Calculated properties

Q: What does DFT-r2SCAN give for tetragonal NbMo7 (space group No. 123)?
A: The average volume per atom is 15.9 Å3/atom.

Q: What does DFT-r2SCAN give for Ag6ZnGa8 (space group R-3)?
A: The average volume per atom is 17.9 Å3/atom.

Q: What does DFT-r2SCAN give for monoclinic Na2SnH2F8 (space group No. 12)?
A: The average volume per atom is 11.7 Å3/atom.

Q: What does DFT-r2SCAN give for Mg2Ni3IrSi4 (space group P-4m2)?
A: The average volume per atom is 14.0 Å3/atom.

Q: What does r2SCAN+rVV10 give for orthorhombic USeI (space group No. 59)?
A: The average volume per atom is 37.9 Å3/atom.

Task: estimate the r2SCAN+rVV10 result for orthorhombic BPS4 (boron thiophosphate) (space group No. 16).
Answer: average volume per atom 21.2 Å3/atom
In experiments on BPS4 (I222), the volume is 22.15 Å³/atom (diffraction).

Task: estimate the DFT-r2SCAN result for BaMg4Ga4 (space group P42/nmc).
Answer: average volume per atom 23.4 Å3/atom

Q: What does r2SCAN+rVV10 give for tetragonal Fr4TlBr5 (space group No. 79)?
A: The average volume per atom is 47.0 Å3/atom.

Q: What does r2SCAN+rVV10 give for trigonal WMoSe4 (space group No. 164)?
A: The average volume per atom is 20.7 Å3/atom.

Q: What does DFT-r2SCAN give for hexagonal Sc4AlC2Sb (space group No. 187)?
A: The average volume per atom is 17.8 Å3/atom.

Q: What does r2SCAN+rVV10 give for tetragonal Na4LiBi5 (space group No. 123)?
A: The average volume per atom is 26.9 Å3/atom.

Task: estimate the DFT-r2SCAN result for CaMg9Pt2 (space group I41/amd).
Answer: average volume per atom 21.4 Å3/atom

Q: What does DFT-r2SCAN give for langbeinite-type Rb2Cd2Be3F12?
A: The average volume per atom is 14.8 Å3/atom.
Experimentally, it has a volume of 14.74 Å³/atom (diffraction).

Task: estimate the DFT-r2SCAN result for ZnIn4Ga3 (space group C2/m).
Answer: average volume per atom 22.1 Å3/atom

Q: What does DFT-r2SCAN give for Sr4AlIrO8 (space group P21/c)?
A: The average volume per atom is 14.2 Å3/atom.

Q: What does DFT-r2SCAN give for monoclinic Ag2Au3In2 (space group No. 12)?
A: The average volume per atom is 19.5 Å3/atom.

Q: What does r2SCAN+rVV10 give for monoclinic Pb2PuI6 (space group No. 12)?
A: The average volume per atom is 42.4 Å3/atom.

Task: estimate the DFT-r2SCAN result for Ba3Sr4Ca4 (space group C2/m).
Answer: average volume per atom 52.6 Å3/atom

Q: What does DFT-r2SCAN give for rhombohedral Mn4PaSnS8 (space group No. 160)?
A: The average volume per atom is 22.0 Å3/atom.

Q: What does DFT-r2SCAN give for monoclinic Eu2O2(SO4) (europium oxysulfate) (space group No. 15)?
A: The average volume per atom is 12.4 Å3/atom.
As measured, it has a volume of 12.36 Å³/atom (diffraction).

Task: estimate the DFT-r2SCAN result for orthorhombic Au3Zn5 (space group No. 65).
Answer: average volume per atom 15.3 Å3/atom

Q: What does r2SCAN+rVV10 give for RbUTe2Cl (space group P21/m)?
A: The average volume per atom is 37.7 Å3/atom.

Q: What does r2SCAN+rVV10 give for hexagonal SrPtBi (space group No. 187)?
A: The average volume per atom is 27.5 Å3/atom.

Q: What does DFT-r2SCAN give for tetragonal Ti5Fe4In (space group No. 123)?
A: The average volume per atom is 14.7 Å3/atom.

Q: What does DFT-r2SCAN give for FrIO3 (space group R3m)?
A: The average volume per atom is 21.7 Å3/atom.

Task: estimate the r2SCAN+rVV10 result for monoclinic NaNpCl5 (space group No. 15).
Answer: average volume per atom 29.8 Å3/atom

Q: What does r2SCAN+rVV10 give for tetragonal Cs3Sr2Cl7 (space group No. 139)?
A: The average volume per atom is 37.0 Å3/atom.

Q: What does r2SCAN+rVV10 give for tetragonal K3AgSn3Se8 (space group No. 125)?
A: The average volume per atom is 29.2 Å3/atom.

Q: What does DFT-r2SCAN give for La3NiAl4 (space group Pmmn)?
A: The average volume per atom is 24.4 Å3/atom.

Task: estimate the DFT-r2SCAN result for tetragonal ZrPd9Ag2 (space group No. 123).
Answer: average volume per atom 15.7 Å3/atom

Q: What does r2SCAN+rVV10 give for orthorhombic Cs2OsP2 (space group No. 72)?
A: The average volume per atom is 32.0 Å3/atom.

Q: What does DFT-r2SCAN give for rhombohedral Mg16RhAl12 (space group No. 160)?
A: The average volume per atom is 19.2 Å3/atom.